formula	symmetry	case	theory	remark	result	observed
Sr2MgMoO6	Fm-3m	-	SevenNet-l3i5 (machine-learned potential)	-	volume 12.8 Å³/atom	Sr2MgMoO6 (P-1): volume 12.27 Å³/atom (diffraction)
LiNa<sub>5</sub>Se<sub>6</sub>	P-62m	under an applied pressure of 4.5 GPa	DFT-PBEsol	-	volumetric strain -12.13 %	-
AlCoNiTa	P4mm	-	PET-OMat-S (machine-learned potential)	-	wavenumber of the lowest-lying optical phonon at the Brillouin zone centre (negative if imaginary) 134.4 1/cm	-
TiMo6	Fmmm	-2.4% biaxial strain in the (010) plane	SevenNet-l3i5 (machine-learned potential)	-	volume 15.7 Å³/atom	-
CuInSSe	I2<sub>1</sub>2<sub>1</sub>2<sub>1</sub>	ε<sub>biax</sub> = -3% in the (001) plane	DFT (LDA)	-	ΔE vs. the undeformed cell 9.779 meV per atom; mean in-plane normal stress in the tension-positive convention -2.397 GPa	-
GeIn<sub>2</sub>O<sub>7</sub>Sn	Cm	-	RPBE	-	computed band-gap energy 1.89 eV	-
MgHgZn2Te4	P-4m2	-	SCAN	-	hole effective mass m<sub>h</sub>* harmonically averaged over directions 0.204 m_0	-
GeSb<sub>7</sub>Zr<sub>4</sub>	Pm	ε<sub>biax</sub> = +1.6% in the (001) plane	DFT-PBEsol	-	computed band-gap energy 0.00 eV	-
Re3B	Cmcm	-1.5% uniaxial strain along [100]	BLYP	-	density of states N(E) averaged over approximately E<sub>F</sub> ± 0.2 eV 0.532 states/eV per atom	-
Hf2Zn	I4/mmm	-	DFT-PBEsol	-	wavenumber of the lowest-lying optical phonon at the Brillouin zone centre (negative if imaginary) 122.4 1/cm	-
trigonal Te	P3<sub>2</sub>21	-	DFT-r2SCAN	-	shear modulus (VRH average) 11.37 GPa; modulus of elasticity (Hill average) 27.70 GPa; elastic stiffness c11 20.75 GPa; elastic stiffness c12 5.41 GPa; elastic stiffness c13 16.90 GPa	shear modulus 16 GPa (trigonal), Young's modulus 39 GPa, C11 33 GPa, C12 9 GPa (single crystal, 293 K, ultrasonic), C13 25 GPa (single crystal, 295 K, sound velocity)
Rh<sub>2</sub>Th	P6<sub>3</sub>/mmc	under an applied pressure of 1.5 GPa	DFT-r2SCAN	-	volumetric strain -0.945 %	-
MoN<sub>2</sub>Ti	P3m1	-	DFT-r2SCAN	doubtful: it includes the strain energy of another functional's geometry	ΔE<sub>f</sub> -1.11 eV atom⁻¹	-
Heusler Co<sub>2</sub>GeMn	-	-	LDA (VWN)	-	magnetic moment 1.25 μB per atom	saturation moment per atom 1.27 μB (low temperature compared to Tc, SQUID magnetometry)
Hf<sub>4</sub>S<sub>5</sub>Se<sub>3</sub>	Cm	Cm site ordering, fraction of unlike pairs = 58%	PBEsol+D3(BJ)	-	volume 21.2 Å³/atom	-
CaHfIrO<sub>6</sub>Sr	I-4	-	DFT-PBE	-	density of states N(E) averaged over approximately E<sub>F</sub> ± 0.2 eV 0.419 states/eV per atom; spin polarization P close to the Fermi level -58.89 %; maximum local spin moment 0.551 μ_B	-